Computed values

Ni5Al6 (Immm, #71) (-1% equibiaxial strain in (001)) was studied in r²SCAN, where its unit-cell parameter a equals 3.959 angstrom, its lattice parameter b equals 5.703 angstrom, its c equals 12.00 angstrom, its mass density equals 5.583 g/cc, its average nearest-neighbor distance equals 2.441 angstrom and its shortest center-to-vertex distance in the Ni coordination polyhedron equals 2.422 angstrom.
Within r²SCAN, BaAgInGa2 (Imm2) is found to have a unit-cell parameter a of 4.581 angstrom, a lattice parameter b of 4.582 angstrom, a c of 11.73 angstrom, a mass density of 6.737 g/cc and an average nearest-neighbor distance of 2.879 angstrom.
Within HSE, CsAgS3 (C2/c) (+2% biaxial strain in the (001) plane) is found to have a unit-cell parameter a of 6.344 angstrom, a lattice parameter b of 14.05 angstrom, a c of 7.614 angstrom, a mass density of 3.541 g/cc, an average nearest-neighbor distance of 2.425 angstrom and a shortest center-to-vertex distance in the Ag coordination polyhedron of 2.369 angstrom.
thortveitite-type Mn2V2O7 was studied in HSE, where its unit-cell parameter a equals 6.765 angstrom, its lattice parameter b equals 8.718 angstrom, its c equals 4.947 angstrom, its mass density equals 3.801 g/cc, its average nearest-neighbor distance equals 1.772 angstrom and its interaxial angle β in the conventional cell equals 104.1 degrees. As measured, it has a = 6.713, b = 8.725, c = 4.969 Å (beta, monoclinic, diffraction, on the paper's own axes) and a density of 3.8 g/cm³ (thortveitite type, X-ray).
CoIr3Ge2 (P-6m2, #187) (under 8 GPa) was studied in r²SCAN, where its unit-cell parameter a equals 4.125 angstrom, its c equals 5.422 angstrom, its mass density equals 16.23 g/cc, its average nearest-neighbor distance equals 2.460 angstrom, its shortest center-to-vertex distance in the Ge coordination polyhedron equals 2.382 angstrom and its longest Ge bond length in the first coordination shell equals 2.382 angstrom.
Within r²SCAN, SrPdPt2O6 (Cmmm) is found to have a unit-cell parameter a of 7.365 angstrom, a lattice parameter b of 10.42 angstrom, a c of 3.230 angstrom, a mass density of 9.115 g/cc and an average nearest-neighbor distance of 2.058 angstrom.
Ti8Ge (I4/mmm, #139) (uniaxial strain ∥ [110]: +1%) was studied in r²SCAN, where its unit-cell parameter a equals 8.772 angstrom, its c equals 3.929 angstrom, its mass density equals 5.004 g/cc, its average nearest-neighbor distance equals 2.829 angstrom, its shortest center-to-vertex distance in the Ge coordination polyhedron equals 2.813 angstrom and its longest Ge bond length in the first coordination shell equals 2.911 angstrom.
K4Na2SbBi (P-6m2, #187) was studied in HSE, where its unit-cell parameter a equals 5.675 angstrom, its c equals 11.12 angstrom, its mass density equals 2.853 g/cc, its average nearest-neighbor distance equals 3.464 angstrom, its shortest center-to-vertex distance in the Na coordination polyhedron equals 3.277 angstrom and its longest Na bond length in the first coordination shell equals 3.277 angstrom.